Computed values

Task: estimate the DFT-PBE result for AgCu$_5$Al$_2$ (R$\bar{3}$m, No. 166).
Answer: volume per atom 13.2 Å³/atom

Q: What does DFT-PBE give for Ba2Ta2O7 (Imma) (+2.25% biaxial strain in the (010) plane)?
A: The volume per atom is 15.5 Å³/atom.

Task: estimate the DFT-PBE result for Nb$_3$SnS$_8$ (P$\bar{4}$m2, No. 115).
Answer: volume per atom 19.8 Å³/atom

Q: What does DFT-r2SCAN give for Sn3N4 (P31c)?
A: The volume per atom is 16.9 Å³/atom.

Q: What does EAM (force field) give for PtAgCu$_2$ (Pmm2, No. 25)?
A: The volume per atom is 13.6 Å³/atom.

Task: estimate the PET-OMat-S (machine-learned potential) result for IrNi$_3$Ge$_2$Si$_2$ (Pm, No. 6) (under biaxial strain of +1% in the (001) plane).
Answer: volume per atom 13.7 Å³/atom

Q: What does GFN1-xTB (tight binding) give for Ga7AlN8 (P3m1) (-2% biaxial strain in the (0001) plane)?
A: The volume per atom is 12.5 Å³/atom.

Task: estimate the PET-OMat-S+D3(BJ) (machine-learned potential) result for 2H-SiC (P63mc) (-1% biaxial strain in the (0001) plane).
Answer: volume per atom 10.1 Å³/atom
As measured, unstrained SiC (P63mc) has a volume of 10.34 Å³/atom (diffraction).

Task: estimate the DFT (LDA) result for WMo3SeTe7 (P3m1).
Answer: volume per atom 23.5 Å³/atom

Task: estimate the EAM (force field) result for PdNi$_2$ (C2/c, No. 15).
Answer: volume per atom 12.4 Å³/atom

Q: What does PET-OMAD-S (machine-learned potential) give for GeTi$_3$O$_8$ (R3m, No. 160) (under biaxial strain of +1.2% in the (0001) plane)?
A: The volume per atom is 23.5 Å³/atom.

Task: estimate the PET-OMat-S+D3(BJ) (machine-learned potential) result for ordered HfSn$_{0.5}$Si$_{0.5}$O$_4$ (P$\bar{1}$, No. 2) (under biaxial strain of +1% in the (010) plane).
Answer: volume per atom 11.4 Å³/atom

Task: estimate the DFT-PBEsol result for violarite (FeNi2S4) (Fd-3m).
Answer: volume per atom 14.1 Å³/atom
As measured, FeNi2S4 (Fd-3m) has a volume of 15.14 Å³/atom (diffraction).

Task: estimate the PBE+D3(BJ) result for ordered Ga$_{0.5}$Al$_{0.5}$P (P$\bar{4}$m2, No. 115).
Answer: volume per atom 20.2 Å³/atom

Task: estimate the DFT-PBE result for TaWMo (P3m1, No. 156).
Answer: volume per atom 17.2 Å³/atom

Q: What does DFT-PBEsol give for GeSn$_2$N$_4$ (P2$_1$/m, No. 11)?
A: The volume per atom is 15.1 Å³/atom.

Task: estimate the PET-OMAD-S (machine-learned potential) result for TaWC$_2$ (Pmm2, No. 25).
Answer: volume per atom 10.8 Å³/atom

Task: estimate the PET-OMat-S (machine-learned potential) result for Ru$_3$RhCo$_2$Al$_6$ (Cm, No. 8).
Answer: volume per atom 12.9 Å³/atom

Q: What does DFT-PBE give for α-Zr (uniaxial strain ∥ [0001]: +0.5%)?
A: The volume per atom is 23.5 Å³/atom.
In the lab, unstrained Zr (P63/mmc) shows a volume of 23.28 Å³/atom (diffraction).

Task: estimate the DFT-PBEsol result for TiVFe2 (P4/mmm) (+2.4% uniaxial strain along [001]).
Answer: volume per atom 12.0 Å³/atom

Task: estimate the PBE+D3(BJ) result for MoReS$_4$ (P$\bar{6}$m2, No. 187).
Answer: volume per atom 17.0 Å³/atom

Q: What does PBEsol+D3 give for rock-salt RbF?
A: The volume per atom is 21.5 Å³/atom.
When it is measured, the volume is 22.43 Å³/atom (diffraction).

Task: estimate the MACE-MPA-0 (machine-learned potential) result for Ti$_2$IrPdSi$_4$ (Pm, No. 6) (under biaxial strain of -1.5% in the (001) plane).
Answer: volume per atom 14.1 Å³/atom

Q: What does PET-OMAD-S (machine-learned potential) give for anatase HfO2 (I41/amd) (-2% biaxial strain in the (001) plane)?
A: The volume per atom is 13.6 Å³/atom.
In experiments on unstrained HfO2 (P21/c), the volume is 11.53 Å³/atom (diffraction).

Task: estimate the GFN1-xTB (tight binding) result for Al$_3$PAs$_2$ (P3m1, No. 156).
Answer: volume per atom 21.5 Å³/atom

Q: What does CHGNet 0.3.0 (machine-learned potential) give for CaRuO$_3$ (Pnma, No. 62) (uniaxial strain ∥ [100]: -0.8%)?
A: The volume per atom is 11.7 Å³/atom.
When unstrained CaRuO3 (Pnma) is measured, the volume is 11.29 Å³/atom (diffraction).

Task: estimate the DFT-PBEsol result for AgCrSeTe (R3m, No. 160).
Answer: volume per atom 22.4 Å³/atom

Task: estimate the DFT-PBEsol result for ordered Mg$_{0.4}$Zn$_{0.6}$O (Cm, No. 8) (under biaxial strain of -2.4% in the (001) plane).
Answer: volume per atom 11.6 Å³/atom

Task: estimate the non-SCC DFTB (tight binding) result for α-cristobalite SiO2 (P43212).
Answer: volume per atom 13.5 Å³/atom
In experiments on SiO2 (P43212), the volume is 14.36 Å³/atom (301 K, diffraction).

Q: What does DFT-PBEsol give for KLiNb2O6 (R32) (at 4 GPa)?
A: The volume per atom is 11.6 Å³/atom.

Q: What does DFT-PBEsol give for ordered In$_{0.5}$GaAl$_{0.5}$O$_3$ (Cm, No. 8)?
A: The volume per atom is 11.4 Å³/atom.

Task: estimate the DFT (LDA) result for Sn$_3$CdO$_4$ (R3m, No. 160) (pressure: 1 GPa).
Answer: volume per atom 16.8 Å³/atom